compound, space group, system, theory, V/N [Å3/atom], lab value
Zr6Al2GaN3, C2/m, -, PBEsol, 16.0, -
Mg2AgZn2Hg, #12, +2.25% biaxial strain parallel to (001), HISS, 19.2, -
MAX-phase Mo2GaC, -, under uniaxial strain of -2% in the [1-100] direction, r2SCAN, 13.1, -
hexagonal WSi2, P6222, +2% biaxial strain in the (10-10) plane, PET-MAD-S 1.6+D3(BJ) (machine-learned potential), 13.5, unstrained WSi2 (I4/mmm): volume = 13.48 Å³/atom (diffraction)
Pd2AuCu3, #123, -, LDA, 12.9, -
TiNb2RuN2, #44, -, r²SCAN+SOC, 12.4, -
Zr2WNi, #123, -, PBEsol, 17.1, -
LaAu2B2C, #139, -, MACE-MPA-0 (machine-learned potential), 14.9, -
AuInAg2, #99, -, HISS+SOC, 18.7, -
ordered Si0.5Ge0.25Sn0.25, #156, -1% biaxial strain parallel to (10-10), PBEsol, 23.6, -
CsRbS, #166, -, HSE06, 42.4, -
Ga4BrCl3, Cm, -, rVV10, 27.1, -